Simulation summary

ThNI [R-3m] was studied in HSE06+D3, where its calculated band gap equals 2.74 eV.
Within r2SCAN+rVV10, Gd1 I1 O1 [Pmmn, no. 59] is found to have a net spin moment of 0.00 μB per atom.
Nd4O4Se3 [Amm2] was studied in DFT-HSE06 (remark: 4f levels left out), where its calculated band gap equals 2.20 eV. As measured, Nd4O4Se3 (Amm2) has a band gap of 1.87 eV (diffuse reflectance).
Within DFT-HSE06, Cs1 Hf2 N3 [P3̄m1, no. 164] is found to have a calculated smallest direct band-gap energy E_g,dir of 2.82 eV.
Within r2SCAN+rVV10, Cl12 Na2 Tb2 Th1 [P1, no. 1] is found to have an E_form of -2.54 eV atom⁻¹.
Within DFT-r2SCAN, Mg2Au3TaO6 [C2/m] is found to have a mean atomic volume of 12.9 Å3/atom.
Within DFT-HSE06, AgMg2InTe4 [I-42m] is found to have a calculated smallest direct band-gap energy E_g,dir of 2.01 eV.
Within HSE06 with PBEsol spin-orbit shift and charged-cell correction, 3C-SiC:Ga ([Ga] = 10^18.05 cm⁻³, growth temperature 1400 °C, anion share 1) is found to have an acceptor depth of 0.181 eV.
Within r2SCAN+rVV10, Hf2 O13 Pb4 Ta2 [Imm2, no. 44] is found to have a net spin moment of 0.00 μB per atom.
Within DFT-HSE06, Cd1 Cl4 Tl2 [Cmce, no. 64] is found to have a calculated smallest direct band-gap energy E_g,dir of 3.87 eV.
Within DFT-r2SCAN, Ge3 Ra1 Rh4 [P4/mmm, no. 123] is found to have a ρ of 9.06 g/cm3, an energy relative to competing phases of 30 meV per atom, a cohesion energy of 4.97 eV atom⁻¹ and a D(E_F) of 0.34 per eV per atom.
NaLi3H4 [Cmmm] was studied in DFT-HSE06, where its calculated band gap equals 4.55 eV.
Al1 Lu1 O3 [R3c, no. 161] was studied in DFT-r2SCAN (remark: without LO-TO splitting), where its highest-frequency Γ mode without LO–TO splitting equals 764 cm⁻¹.
Li1 O4 V1 Zn1 [R3, no. 146] was studied in DFT-r2SCAN, where its net spin moment equals 0.00 μB per atom.
Cl on a 4-fold site with a neighboring Ti atom in Y₂O₃ for Δμ(O) = −4 eV was studied in our DFT code (r2SCAN, Freysoldt), where its optical ionization energy of the first trapped electron equals 2.62 eV and its E_bind equals 0.513 eV.
Within r2SCAN+rVV10, Hg1 Zn1 [R3̄m, no. 166] is found to have a calculated band gap of 0.00 eV.
Al6 O11 Sr2 [Pnnm, no. 58] was studied in DFT-r2SCAN, where its mean atomic volume equals 11.8 Å3/atom. In the lab, it shows a volume of 11.84 Å³/atom (diffraction).
Within DFT-r2SCAN, Re2 Si2 V1 [P4/mmm, no. 123] (remark: the magnetic order is undecided) is found to have a highest magnetic moment on any atom of 0.07 μ_B, a magnetic polarization J of 0.01 T, an abs(P(E_F)) of 17 % and a lowest energy among non-FM spin configurations, referenced to FM of 0.0 meV per magnetic atom.
Within DFT-r2SCAN, As1 Ca6 In1 O2 [Fm3̄m, no. 225] is found to have an E_form of -1.78 eV atom⁻¹.
Al1 O4 Re1 [C2/m, no. 12] was studied in DFT-PBE, where its calculated band gap equals 0.00 eV.
half-Heusler MnNiSb [F4̄3m, no. 216] was studied in DFT-r2SCAN, where its ρ equals 7.65 g/cm3, its energy relative to competing phases equals -120 meV per atom, its cohesion energy equals 3.86 eV atom⁻¹ and its D(E_F) equals 0.29 per eV per atom. Experimentally, it has a density of 7530 kg/m³ (C1_b half-Heusler).
Within DFT-PBE, Ca1 Cu1 Sb1 [P6₃/mmc, no. 194] is found to have an E_form of -0.68 eV atom⁻¹.
Within VASP (PBEsol with hybrid band edges), SnO, doped with 10^17.2 cm⁻³ Na, grown at 450 °C with anion share 1 (remark: in holes, at the solubility limit) is found to have a doping limit in cm⁻³ (log10) of 18.39.
Within DD-r2SCANH with spin-orbit coupling, Bi2 Cs1 F7 [Cmmm, no. 65] is found to have an E_g^dir − E_g (DD-r2SCANH) of 0.08 eV.
GaN(101̄0) + 2 Cl + 1 H (structure 930572) was studied in our DFT code (PBEsol), where its energy difference ΔE with respect to the starting configuration equals 0.27 eV.
Within our DFT code (PBEsol), Cu: the Cu(100) surface with 2 Cu and 1 Si added, structure a361af is found to have an energy difference ΔE with respect to the starting configuration of -0.73 eV.
The (101̄2) surface of Ba1 Cu1 Si1 [P6₃/mmc, no. 194] was studied in DFT-r2SCAN, where its work function φ equals 2.92 eV.
A hydrogen interstitial defect in Cu2 Ge2 Zr1 [I4/mmm, no. 139] was studied in DFT-r2SCAN, where its E_bind (single H interstitial) equals -0.98 eV, its volume change on inserting one H atom equals 6.6 Å³ and its net spin moment change of the simulation cell after inserting one hydrogen atom equals 0.00 μ_B.
Within r2SCAN+rVV10, Ba1 In1 Sc1 Se4 [Pnma, no. 62] is found to have a ρ of 5.55 g/cm3, an energy relative to competing phases of 28 meV per atom and a cohesion energy of 4.51 eV atom⁻¹.
Ca6IrPt2 [P-62m] was studied in DFT-r2SCAN, where its E_form equals -0.66 eV atom⁻¹.
O6 Te1 W1 [R3̄, no. 148] was studied in DFT-HSE06, where its calculated band gap equals 3.45 eV.
Within DFT-r2SCAN, Au1 Pt2 Rh2 [I4/mmm, no. 139] is found to have a mean atomic volume of 15.1 Å3/atom.